Formula  Symmetry  System  Theory  Average volume per atom [A^3/atom]  expt.
Mn3Sn  P63/mmc  at 2 GPa  DFT (PBEsol)  13.1  -
C7H5NO5  P-1  under biaxial strain of -0.8% in the (100) plane  HSE06+D3  9.8  unstrained C7H5NO5 (P-1): volume 9.91 Å³/atom (120 K, diffraction)
MnPtNi2  P4/mmm  P = 2.5 GPa  BEEF-vdW  12.8  -
Sc2YAlN4  Cmm2  -  DFT (r2SCAN)  11.8  -
CdSe  Fm-3m  -0.75% uniaxial strain along [001]  OFR2  22.4  unstrained CdSe (P63mc): volume 28.05 Å³/atom (diffraction)
Si3TeO8  C2  -  MACE-MPA-0 (machine-learned potential)  15.5  -
NiAgGa4  P4/mmm  -  BEEF-vdW  18.2  -
MnRh4Au  P-1  -  DFT (PBEsol)  13.9  -
La3Rh2InGa2  Amm2  -  BEEF-vdW  24.9  -
CCl3F  Pnma  P = 6 GPa  PET-MAD-S 1.6+D3(BJ) (machine-learned potential)  17.1  -
CuAlF4  P-43m  at 2 GPa  DFT (LDA)  12.5  -
Ga3SbAs2  I-4m2  -  DFT (r2SCAN)  24.7  -
Cu3SbTe4  C2/m  -  DFT (r2SCAN)  24.0  -
CoNi5  P4/mmm  under biaxial strain of +1.5% in the (001) plane  DFT (r2SCAN)  10.7  -
Au8Cd3  C2/m  -  DFT (PBEsol)  17.6  -
AgCu4NiSn2  Pmm2  -  DFT (r2SCAN)  14.6  -